When Cs6AuI2Br3 (C2/m) is calculated with HSE, the calculated band gap is 3.96 eV.

We ran HSE on Cu2HgGeTe2S2 (Fmm2) and found that its calculated band gap is 0.46 eV.

Measurements on LaSF (P4/nmm) find a band gap of 2.71 eV (powder, diffuse reflectance). When LaSF (P-6m2) is calculated with HSE, the calculated band gap is 2.56 eV.

When CuZnCl3 (C2/m) is calculated with HSE, the calculated band gap is 3.29 eV.

When C7H7NO2S (P21/c) is calculated with HSE, the calculated band gap is 2.80 eV.

We ran r2SCAN+U on PbCoPuO6 (P-31c) and found that its calculated band gap is 1.35 eV.

When BaMn2CmO6 (P4/mmm) is calculated with HSE, the calculated band gap is 0.00 eV.

We ran HSE on K3HoOs2O9 (P-3m1) (remark: 4f levels left out) and found that its calculated band gap is 0.00 eV.

When C15H15N5O2 (P-1) is calculated with r2SCAN+rVV10, the calculated band gap is 1.51 eV.

We ran HSE on C6H10N8S2 (C2/c) and found that its calculated band gap is 5.00 eV.

When Lu3Mg2VS8 (R-3m) is calculated with HSE, the calculated band gap is 2.14 eV.

When SrPbTe2 (P4/mmm) is calculated with HSE, the calculated band gap is 1.54 eV.

We ran HSE on ordered Y3GeTe0.5S1.5 (C2/m) and found that its calculated band gap is 0.00 eV.

We ran HSE on K3Pr2AcSe6 (C2/m) (remark: 4f levels left out) and found that its calculated band gap is 2.85 eV.

When BaNb3O7N (Cm) is calculated with r²SCAN, the calculated band gap is 1.94 eV.

We ran r²SCAN on Sc4PdZn3 (P4/mmm) and found that its calculated band gap is 0.00 eV.